Simulation summary

compound	space group	case	method	atomic volume [Å3/atom]	measured
Zn2TeS	I-42d	-	r2SCAN+rVV10	23.4	-
Ca3Ge4Ir4	I-43m, No. 217	-	GGA-PBEsol	19.6	-
Cu2Se3SiTeZn	P1, No. 1	-	r2SCAN+rVV10	22.1	-
NbSi10W4	I4/mmm, No. 139	-	GGA-PBEsol	13.6	-
Al16C21Ta8	R3m, No. 160	without spin polarization	r²SCAN	11.0	-
Br6GdK3	C2, No. 5	-	r2SCAN+rVV10	38.6	-
C6FNb8Ta8	P3m1, No. 156	without spin polarization	r²SCAN	14.7	-
MnFe8	R-3	-	r²SCAN	12.1	-
IrLa2LiO6	P21/c, No. 14	-	r²SCAN	12.3	volume = 12.29 Å³/atom (diffraction)
chernovite (AsO4Y)	-	-	r²SCAN	13.1	volume = 12.40 Å³/atom (diffraction)
Be2MgSe3	Cmc21, No. 36	-	r2SCAN+rVV10	19.7	-
Hf15VO32	P1	-	r²SCAN	11.4	-
BCoDy	P4/nmm, No. 129	-	r2SCAN+rVV10	15.4	-
N2PrZr	R-3m, No. 166	-	r²SCAN	14.4	-
Mg2ZnTe3	Cc	-	r2SCANh	31.9	-
BeP2	P21/c, No. 14	-	r²SCAN	16.3	-